First-principles data

| compound | symmetry | experiment | functional | shear modulus [GPa] | Young's modulus [GPa] |
|---|---|---|---|---|---|
| rhombohedral CdGa$_4$As$_4$S | R3m | - | r2SCAN+rVV10 | 40 | 100 |
| Ti2NbB4 | Immm | - | r2SCAN meta-GGA | 225 | 519 |
| monoclinic ZnBe$_2$Se$_3$ | Cc | - | r2SCAN meta-GGA | 46 | 114 |
| Mn5Ge3 | P63/mcm | - | r2SCAN meta-GGA | 61 | 153 |
| Sc3SiTe2 | C2/m | - | r2SCAN+rVV10 | 46 | 114 |
| B2 TiCo | Pm$\bar{3}$m | shear modulus = 54 GPa, Young's modulus = 143 GPa | r2SCAN meta-GGA | 90 | 226 |
| orthorhombic CaSc$_2$O$_4$ | Pnma | - | r2SCAN meta-GGA | 92 | 231 |
| orthorhombic CaSc$_2$Te$_4$ | Pnma | - | r2SCAN meta-GGA | 24 | 61 |
| tetragonal CdBeS$_2$ | I$\bar{4}$2d | - | r2SCAN meta-GGA | 35 | 91 |
| orthorhombic SrGeSe$_2$ | Pmc2$_1$ | - | r2SCAN+rVV10 | 27 | 68 |
| LiCu3 | I4/mmm | - | r2SCAN meta-GGA | 43 | 114 |
| Hf3GeO8 | I-42m | - | r2SCAN meta-GGA | 54 | 149 |
| MnPtAl | P63/mmc | - | r2SCAN meta-GGA | 56 | 150 |
| cubic NaWO$_3$ | - | - | r2SCAN meta-GGA | 114 | 294 |
| rhombohedral Sc$_2$MoAl$_3$ | R$\bar{3}$m | - | r2SCAN meta-GGA | 77 | 188 |
| SrNi4Sn2 | I4/mcm | - | DFT (PBEsol) | 38 | 104 |
| orthorhombic Ga$_2$GeO$_5$ | Pnnm | - | r2SCAN meta-GGA | 63 | 163 |
| C49 ZrSi$_2$ | - | Young's modulus = 234.8 GPa (ceramic, 293 K, hot pressed, grain size 20-30 um) | r2SCAN meta-GGA | 101 | 241 |
| orthorhombic ZnGeN$_2$ | - | - | r2SCAN meta-GGA | 104 | 262 |
| Nb2AlC MAX phase | P63/mmc | shear modulus = 117 GPa (polycrystal, ultrasonic speeds of sound), Young's modulus = 294 GPa (polycrystal) | r2SCAN meta-GGA | 120 | 296 |
| Hf5Te4 | I4/m | - | r2SCAN meta-GGA | 37 | 98 |
| rhombohedral La$_3$YO$_6$ | R$\bar{3}$ | - | r2SCAN meta-GGA | 46 | 122 |
| orthorhombic Co$_2$CuGe$_2$ | Pmma | - | r2SCAN meta-GGA | 91 | 234 |
| monoclinic CaI$_2$·2H$_2$O | C2/m | - | r2SCAN+rVV10 | 6 | 15 |